{"compound": "Be4B", "space_group": "P4/nmm", "method": "revTPSS", "enthalpy of formation [eV per atom]": 0.00, "experiment": "formation enthalpy = -18.8 kcal/mol (298 K)"}
{"compound": "Tm-Au compound TmAu2", "space_group": "I4/mmm", "method": "BLYP", "a-axis length [angstrom]": 3.795, "unit-cell parameter c [angstrom]": 9.109, "experiment": "a = 3.644, c = 8.896 Å (diffraction)"}
{"compound": "hexagonal ReB2", "method": "MS2", "G (polycrystalline average) [GPa]": 292, "isotropic Young's modulus [GPa]": 690, "polycrystalline Poisson's ratio ν": 0.182, "single-crystal elastic constant C11 [GPa]": 685, "single-crystal elastic constant C12 [GPa]": 173, "single-crystal elastic constant C13 [GPa]": 127, "experiment": "shear modulus = 276 GPa (polycrystal, 300 K, resonant ultrasound spectroscopy), Young's modulus = 712 GPa (polycrystal, nanoindentation), Poisson's ratio = 0.21 (hexagonal ReB2 type, 295 K, resonant ultrasound spectroscopy), C11 = 674 GPa (hexagonal ReB2 type, 295 K, resonant ultrasound spectroscopy), C12 = 192 GPa (hexagonal ReB2 type, 295 K, resonant ultrasound spectroscopy), C13 = 185 GPa (295 K, resonant ultrasound spectroscopy)"}
{"compound": "L21 InMnNi2", "method": "optB86b-vdW", "enthalpy of formation [eV per atom]": -0.09, "experiment": "formation enthalpy = -97.99 kJ/mol (298 K, direct reaction calorimetry)"}